Computed values

Nb2Ru4Mo3 (P-3m1) | PET-OMAD-S (machine-learned potential) | lowest optical phonon frequency at Γ (imaginary shown as negative) 64.76 cm^-1
BiGaMg2O6 (R3, #146) | DFT-HSE06 | me* 0.36 mₑ
AgPd2W (P4/mmm, #123), ε_biax = +1.5% in the (001) plane, all other strains zero | DFT-PBEsol | D(E) averaged from about 0.2 eV below to about 0.2 eV above EF 0.456 states/eV per atom | mean Fermi speed 5.590 10⁵ m/s | strain energy 9.567 meV/atom | mean in-plane normal stress in the tension-positive convention 6.535 GPa
Cu2NiMo (P4mm, #99) | PET-OMat-S (machine-learned potential) | formation energy 0.06 eV per atom
NbLi3O4 (I4/mmm, #139) | optB88-vdW | calculated Eg^dir 1.124 eV
4H-SnS2, at 4.5 gigapascals | HSE06+D3(BJ) | calculated VBM–CBM gap 1.73 eV [observed: SnS2 (4-layer polytype, P63mc) at ambient pressure: band gap 2.22 eV (optical absorption)]
Al4Ti2Ta (I4/mmm, #139) | DFT-PBEsol | lowest optical phonon frequency at Γ (imaginary shown as negative) 94.99 cm^-1 | phonon-limited basal-plane resistivity at 300 K 61.80 micro-ohm cm | c-axis electron-phonon resistivity at 300 K 20.87 micro-ohm cm | λe-ph 0.314 | conduction-electron mean free path at 300 K 5.196 nm
Fe2Mn (Cmcm, #63), under biaxial strain of +2.4% in the (100) plane | MEAM (force field) | V/N 12.3 Å^3/atom
ordered Hf0.5Zr0.5TaN2 (Pmm2, #25) | DFT-r2SCAN | D(E) averaged from about 0.2 eV below to about 0.2 eV above EF 0.289 states/eV per atom
BiPbAg (C2/m, #12) | r²SCAN+SOC (remark: doubtful: the cells may differ in a second way, such as a distortion that only some of them made, so their differences needn't come from the stated change) | D(E) averaged from about 0.2 eV below to about 0.2 eV above EF 0.238 states/eV per atom
ordered Zr0.5Ti0.5Au4 (P4/m, #83) | PET-OMAD-S (machine-learned potential) | G_Hill 44.65 GPa | VRH Young's modulus 122.8 GPa | maximum phonon frequency at Γ (simulation cell) 200.7 cm^-1 | mixing enthalpy with respect to I4/m TiAu4 and I4/m ZrAu4 1.504 meV/atom | Poisson's ratio (Voigt–Reuss–Hill average) 0.375 | polycrystalline longitudinal sound velocity 3.645 km s⁻¹
MoWTaHf (Pmmm, #47) | DFT-PBEsol (remark: without LO-TO splitting) | highest phonon wavenumber at q = 0 (without LO–TO splitting) 209 cm^-1
ordered HgSe0.625Te0.375 (P3m1, #156) | DFT-r2SCAN | V/N 31.8 Å^3/atom
BiMg2K3O6 (C2/m, #12) | MACE-MPA-0 (machine-learned potential) | formation energy -1.85 eV per atom
Ru3As2 (P-3m1, #164) | SevenNet-0 (machine-learned potential) | formation energy -0.09 eV per atom
Zr2HfSc9 (Immm, #71) | optB88-vdW (remark: doubtful: it includes the strain energy of another functional's geometry) | formation energy 0.04 eV per atom
Ag2CaSiS4 (I222, #23) | DFT-r2SCAN | formation energy -0.97 eV per atom
Pd3Nb2 (Immm, #71), +3% [010] uniaxial strain, lateral dimensions fixed | DFT-r2SCAN | D(E) averaged from about 0.2 eV below to about 0.2 eV above EF 0.721 states/eV per atom | strain energy 12.63 meV/atom | uniaxial stress (+ tensile, − compressive) 8.205 GPa
ordered Ga0.25Al0.75Sb (I-42m, #121) | PET-OMAD-S (machine-learned potential) | G_Hill 28.78 GPa | VRH Young's modulus 71.80 GPa | elastic modulus C11 73.50 GPa | elastic modulus C12 34.32 GPa | elastic modulus C13 34.33 GPa | elastic modulus C33 73.85 GPa
ZnAlGa2Fe8 (P-1, #2) | DFT-r2SCAN | mean Zn–neighbor distance (14 nearest neighbors) 2.672 Å
Cd4ZnS4Se (R3m), +3.6% biaxial strain in the (0001) plane, other dimensions held | DFT-r2SCAN | lowest optical phonon frequency at Γ (imaginary shown as negative) 31.35 cm^-1 | average high-frequency dielectric constant 5.791 | n∞ (orientational average) 2.406
ordered Ge0.3Si0.7 (R3m, #160), ε_biax = +1.5% in the (0001) plane, all other strains zero | DFT (LDA) | strain energy 6.244 meV/atom | mean in-plane normal stress in the tension-positive convention 3.110 GPa
ordered Hf0.5Zr0.5V5 (C2/m, #12) | DFT-r2SCAN | D(E) averaged from about 0.4 eV below to about 0.4 eV above EF 1.565 states/eV per atom
ordered Mg0.25Hg0.5Zn0.25Te (P3m1, #156), shear strain of +3.38% between the [11-20] and [0001] directions | optB88-vdW | strain energy 1.161 meV/atom | shear stress component 0.324 GPa